Calculated properties

crystal  space group  method  volume [Å³ per atom]  observed
AmCe2O6  P-3m1  r2SCAN  13.3  -
In2LaMgPd4  R-3m  r2SCAN  19.6  -
InPd2Ti2  P4/mbm  r2SCAN  16.9  -
O6Pb2Pd  Pnnm  r2SCAN  13.7  -
PaSe3Sn  P2_1/m  r2SCAN+rVV10  32.7  -
Tl5Y3  Cmcm  r2SCAN  26.7  -
B10Ca2Ru  Pbam  r2SCAN  10.5  -
Cs3F9Hg2  P-3m1  r2SCAN  20.3  -
Ti2Co3Al  Cmmm  r2SCAN  12.7  -
BHO9P2RbSc  P-1  r2SCAN  12.4  volume = 12.35 Å³/atom (293 K, diffraction)
CuFeZn4  Cmmm  r2SCAN  13.1  -
In4Pt3Sr2  P-62m  r2SCAN  23.7  -
AsCs4K2Sb  P-6m2  r2SCAN+rVV10  46.1  -
Cl6CsTlU  P-31c  r2SCAN+U  36.5  -
NP3S4Sc8  R-3m  r2SCAN  17.4  -
MgRh2Al  P4/mmm  r2SCAN  13.9  -
AlCa2Cu2  C2/c  r2SCAN  21.1  -
Cs3La3S8U  R-3m  r2SCAN+rVV10  33.8  -
Cl2I  P1  r2SCAN+rVV10  34.1  -
CaCuZn2  R3m  r2SCAN  19.7  -
FeRhRuTi  F-43m  r2SCAN  13.9  -
As2Ba6NSe  P2_1/c  r2SCAN+rVV10  35.1  -
CaCsF6Pd  Imma  r2SCAN  17.2  -
Cl6KNa2Ru  R3  r2SCAN+rVV10  25.0  -
Al2O3  Cmc21  r2SCAN  13.1  Al2O3 (R-3c): volume = 8.50 Å³/atom (diffraction)
O3RaU  Imma  r2SCAN+U  17.9  -
Nb5Rh4Ir  P4/mmm  r2SCAN  15.7  -
In5NaS8  F-43m  r2SCAN  23.5  -
CaGa6Pt3  P2_1/m  r2SCAN  17.8  -
Al2Au5Ca  Immm  r2SCAN  19.6  -
(C4H6O4)(CH4N2S)2  P-1  r2SCAN+rVV10  9.9  volume = 10.37 Å³/atom (100 K, diffraction)
Mg2MnO4  P4122  r2SCAN+U  10.2  -